DFT results

| crystal | space group | case | method | remark | result | experiment |
|---|---|---|---|---|---|---|
| Hg3ZnSe2Te2 | R3m | - | Stillinger-Weber (force field) | without LO-TO splitting | highest-frequency Γ mode without LO–TO splitting 295 cm⁻¹ | - |
| Ti₂CdI₄ | C2/m | (001) plane strained biaxially by -0.8% | SOGGA | - | average volume per atom 30.6 Å³/atom | - |
| MnPt₇Si₂ | I4/mmm | - | PET-OMat-S (machine-learned potential) | - | lowest optical-branch frequency at the BZ center (negative for an imaginary mode) 59.13 cm⁻¹ | - |
| Hg₅Se₃Te₂ | Imm2 | under 2 GPa | HSE06 | - | calculated band-gap energy 0.00 eV | - |
| Nb2NiPt | P2/m | +1.5% biaxial strain in the (001) plane | WC | - | DOS within ~0.2 eV of EF 0.993 states/eV per atom | - |
| MnHgF₂ | C2/m | (001) plane strained biaxially by +1% | r2SCAN | - | net spin moment 0.00 μB/atom | - |
| TiMoSe₄ | Cm | - | HSE06+D3(BJ) | - | calculated band-gap energy 0.00 eV | - |
| PbGe₁₄Si | P3m1 | - | TASK | - | DOS within ~0.4 eV of EF 0.065 states/eV per atom | - |
| WPd₇ | I4/mmm | under 4.5 GPa | r2SCAN | - | DOS within ~0.2 eV of EF 0.681 states/eV per atom | - |
| In₃GaAl₄SbAs₇ | Pm | - | HSE06 | - | calculated minimum direct band gap 0.775 eV | - |
| FeSi-type RhSn | - | under 1.5 GPa | PET-OMAD-S (machine-learned potential) | - | average volume per atom 16.7 Å³/atom | RhSn (P213) at ambient pressure: volume 16.90 Å³/atom (diffraction) |
| CuIn₃ | P6₃/mmc | - | PBEsol | - | ΔHf 0.16 eV per atom | - |